Calculated properties

| Crystal | Symmetry | System | measured | Method | Remark | Result |
|---|---|---|---|---|---|---|
| Heusler Mn2VGa | Fm-3m | - | - | RPBE | - | ΔE_f -0.21 eV atom⁻¹ |
| NiTa2O6 | P42/mnm | - | volume = 11.33 Å³/atom (diffraction) | DFT (LDA) | - | volume per atom 10.8 Å³/atom |
| CdCl2 | No. 166 | r2SCAN+rVV10 optimized structure | band gap = 6.4 eV (single crystal, near-normal-incidence reflectance) | evGW0 | - | calculated E_g 6.22 eV |
| half-Heusler HfNiSn | No. 216 | - | shear modulus = 65.9 GPa (half-Heusler, isotropic polycrystal, printed as c44, RUS), Young's modulus = 161.1 GPa (half-Heusler, polycrystal, RUS), Poisson's ratio = 0.223 (half-Heusler, polycrystal, RUS) | revPBE | - | polycrystalline shear modulus G 74.6 GPa; E (polycrystalline average) 186 GPa; Poisson coefficient ν in the isotropic approximation 0.244; elastic stiffness constant C11 228 GPa; elastic stiffness constant C12 67.1 GPa; elastic stiffness constant C13 67.1 GPa |
| red bronze KMo3O9 | C2/m | on the r2SCAN+U structure | - | HISS | - | calculated E_g 1.33 eV |
| Cs2AgF4 | Cmce | - | Cs2AgF4 (I4/mmm): volume = 21.27 Å³/atom (diffraction) | vdW-DF3-opt2 | - | volume per atom 20.9 Å³/atom |
| L21 Ru2HfSn | - | - | - | optB86b-vdW | - | ΔE_f -0.62 eV atom⁻¹ |
| YbB6 | Pm-3m | - | a = 4.14 Å (cubic) | MS2 | - | a-axis length 4.094 angstrom |
| GdScS3 | No. 62 | - | band gap = 2.1 eV (optical band gap) | r2SCANh | - | calculated lowest direct bandgap 2.85 eV |
| c-BN | - | - | shear modulus = 405 GPa (cubic, polycrystal, 298 K), Young's modulus = 850 GPa (cubic, polycrystal, bulk, 100 nm indent depth, nanoindentation), Poisson's ratio = 0.15 (cubic), C11 = 820 GPa (cubic, 298 K), C12 = 190 GPa (cubic (c-BN)) | rev-vdW-DF2 | - | polycrystalline shear modulus G 384 GPa; E (polycrystalline average) 859 GPa; Poisson coefficient ν in the isotropic approximation 0.119; elastic stiffness constant C11 782 GPa; elastic stiffness constant C12 173 GPa; elastic stiffness constant C13 173 GPa |
| t-Se | - | - | volume = 27.26 Å³/atom (diffraction) | revPBE+D3 | - | volume per atom 23.4 Å³/atom |
| Co2MnGe | No. 225 | - | a = 5.743 Å (L2_1 Heusler, bulk) | B3LYP | - | a-axis length 5.777 angstrom |
| ZnCo2O4 | Fd-3m | - | ZnCo2O4 (spinel, Fd-3m): highest zone-centre phonon = 686.31 cm⁻¹ (A1g, highest Raman mode, cation-disordered electrodeposited film, Raman spectroscopy) | optB86b-vdW | without LO-TO splitting | highest optical phonon frequency at Γ 695 1/cm |
| CsSnI3 | No. 62 | r2SCAN+rVV10 optimized structure | - | hybrid DFT (HSE06) | it relaxed far from the starting structure | calculated E_g 1.06 eV |
| SrBi2Nb2O9 | No. 36 | - | volume = 13.53 Å³/atom (diffraction) | DFT-PBE | - | volume per atom 14.4 Å³/atom |
| γ-Ag2WO4 | Fd-3m | - | band gap = 3.21 eV (powder, diffuse reflectance) | HSEsol | - | calculated lowest direct bandgap 3.20 eV |